First-principles data

Experimentally, MgCr2O4 (Fd-3m) has an ordered moment of 2.2 μB (spinel, for Cr). We ran r2SCAN+U on MgCr2O4 (space group Fd-3m) and found that its maximum local moment m_max is 2.44 Bohr magnetons, its magnetisation μ0M is 0.00 T and its energy change from FM to the most stable non-FM ordering is -26 meV per magnetic atom. We ran DFT-r2SCAN on CaHfN2 (space group P63/mmc) and found that its r2SCAN electronic dielectric constant is 8.02. In experiments on NaFe2O3 (P-3m1), the volume is 10.42 Å³/atom (diffraction). When monoclinic NaFe2O3 (space group Cm, monoclinic) is calculated with r2SCAN+U, the volume per atom is 10.5 A^3/atom. We ran DFT-PBE on Hf2NbV6 (space group P-3m1) and found that its volume per atom is 15.9 A^3/atom. When tetragonal Tl2CdGeSe4 (space group I-42m, tetragonal) is calculated with HSEsol, the formation energy per atom is -0.49 eV atom⁻¹. When orthorhombic Sr2Sn (space group Pnma, orthorhombic) is calculated with DFT-HSE06, the magnetization M is 0.00 Bohr magnetons per atom. We ran DFT-r2SCAN on orthorhombic Mg2MnAs2 (space group Ibam, orthorhombic) and found that its magnetization M is 0.00 Bohr magnetons per atom. When rhombohedral Zr2NBr2 (space group R-3m, rhombohedral) is calculated with r2SCAN+rVV10, the magnetization M is 0.00 Bohr magnetons per atom. Experiment gives BaCd2As2 (P-3m1) a band gap of 0.73 eV (powder, photoluminescence). We ran DFT-HSE06 on CaAl2Si2-type BaCd2As2 (space group P-3m1) and found that its calculated smallest direct band-gap energy Eg,dir is 0.92 eV and its mass density is 6.14 g cm⁻³. In the lab, NiMnF6 (R-3) shows a saturation moment per atom of 0.569 μB (LiSbF6 type, 4.2 K, magnetization vs 1/H). We ran DFT-r2SCAN on rhombohedral NiMnF6 (space group R-3, rhombohedral) and found that its maximum local moment m_max is 2.51 Bohr magnetons, its magnetisation μ0M is 0.64 T and its energy change from FM to the most stable non-FM ordering is 1 meV per magnetic atom. When hexagonal Tl2Cd2Te3 (space group P63/mmc, hexagonal) is calculated with DFT-r2SCAN, the mass density is 6.50 g cm⁻³, the energy relative to competing phases is 69 meV/atom, the E_coh is 2.28 eV atom⁻¹ and the Fermi-level density of states is 0.05 per eV per atom. When LiGdCu2F8 (space group I422) is calculated with DFT-r2SCAN, the mass density is 5.14 g cm⁻³, the energy relative to competing phases is 34 meV/atom and the E_coh is 4.58 eV atom⁻¹. When monoclinic AlTiTaO6 (space group P2, monoclinic) is calculated with DFT-r2SCAN, the shear modulus is 109 GPa and the Young's modulus is 282 GPa. As measured, CsMnF4 (P4/nmm) has a volume of 16.66 Å³/atom (diffraction). When rhombohedral CsMnF4 (space group R-3, rhombohedral) is calculated with r2SCAN+U+rVV10, the volume per atom is 17.8 A^3/atom. When KZn2Sb2 (space group I4/mmm) is calculated with r2SCAN+rVV10, the volume per atom is 27.0 A^3/atom. We ran r2SCAN+U on tetragonal Fe(SO4)F2 (space group P4/n, tetragonal) and found that its mass density is 2.63 g cm⁻³.